Calculations on monoclinic PtSnMoS6 in No. 5 with r2SCAN+rVV10 yield a cell length a of 6.257 Å, a b lattice parameter of 10.84 Å, a cell length c of 5.563 Å, a mass density of 5.303 g/cm^3, a nearest-neighbor distance averaged over all atoms of 2.422 Å and an avg. distance from Mo to its 6 NNs of 2.417 Å. With r2SCAN+SOC, we obtain for the orthorhombic Hf2ZrRhAu2Al3(010) surface in No. 38 (thickness t = 11.6 Å) (remark: doubtful: it includes the strain energy of another functional's geometry) a specific surface energy of 2.07 J/m^2. With GGA-PBEsol, we obtain for Ag7Al in I4/mmm a mean atomic volume of 16.4 A^3/atom. With HSE, we obtain for tetragonal Cu2TlInS4 in No. 82 a computed E_gap (HOMO-LUMO) of 0.547 eV. With GGA-PBEsol, we obtain for BiTeS in C2/m a mean atomic volume of 29.6 A^3/atom. Calculations on a neutral H interstitial in CaIn2SnO6 in R3 (30-atom cell, from the pure elements) with TPSS (remark: doubtful: it includes the strain energy of another functional's geometry) yield a defect formation energy of 1.16 eV. Calculations on a neutral interstitial B atom in tetragonal La2AgSi2 in No. 127 (30-site supercell, all Δμ = 0 relative to the elemental phases) with MACE-MPA-0 (machine-learned potential) yield a defect formation energy of 0.90 eV. Calculations on a freestanding sheet of β-TeI (1 monolayer) with HSE06+D3(BJ) yield an electron affinity of 4.64 eV. Calculations on monoclinic HfSe3 in No. 11 with rVV10 yield a mass density of 7.067 g/cm^3, a nearest-neighbor distance averaged over all atoms of 2.588 Å, a cell length a of 5.475 Å, a b lattice parameter of 3.773 Å, a cell length c of 9.525 Å and a β (conventional cell) of 97.21 °. As measured, HfSe3 (P21/m) has a = 5.379 Å (295 K, powder X-ray diffraction, on the paper's own axes). With r²SCAN, we obtain for tetragonal Ba2MgPd4Sb3 in No. 115 a cell length a of 4.705 Å and a cell length c of 10.85 Å. Calculations on a Zn atom occupying a Ga lattice site (next to 8 Ga and 4 Mn) in tetragonal Mn2Ga3 in No. 83 (1 of 18 replaced) with HSE12 yield a density of electronic states g(E) within roughly 0.4 eV on either side of the Fermi level of 0.315 states/eV per atom, a spin polarisation of the electronic states near the Fermi level of -23.52 %, a total spin magnetic moment of the cell of 45.98 Bohr magnetons and a largest local magnetic moment (spin contribution) of 4.068 Bohr magnetons. Calculations on a Co atom occupying a Ti lattice site in karrooite (MgTi2O5) (1 of 12 replaced) with DD-r2SCANH yield a computed E_gap (HOMO-LUMO) of 3.130 eV, a total spin magnetic moment of the cell of 5 Bohr magnetons and a largest local magnetic moment (spin contribution) of 3.339 Bohr magnetons.